Simulation summary

Cu2ZnSnS4 in I-42m, +2.25% uniaxial strain along [100] | PBEsol (remark: without LO-TO splitting) | highest optical phonon frequency at Γ 340 cm-1; vs experiment: unstrained Cu2ZnSnS4 (I-4): highest zone-centre phonon 352 cm⁻¹ (single crystal, polarised Raman scattering)
Zr$_{2}$Nb$_{2}$CN$_{3}$ in Cmmm | PET-OMat-S (machine-learned potential) | VRH shear modulus G 139.1 GPa | E$_{VRH}$ 352.1 GPa | Poisson's ratio (Voigt–Reuss–Hill average) 0.266 | polycrystalline P-wave velocity 7.657 km s⁻¹ | polycrystalline transverse sound velocity 4.324 km s⁻¹ | Debye temperature from elastic wave velocities 629.2 K
Nb$_{8}$Ag intermetallic in I4/mmm, -1% (001) biaxial strain | PET-OMat-S (machine-learned potential) | lowest Γ-point phonon frequency excluding acoustic modes (imaginary reported as negative) 102.8 cm-1
ScZr4Cd in Cmmm | PET-MAD-S 1.6 (machine-learned potential) | formation energy from the elements -0.1 eV atom⁻¹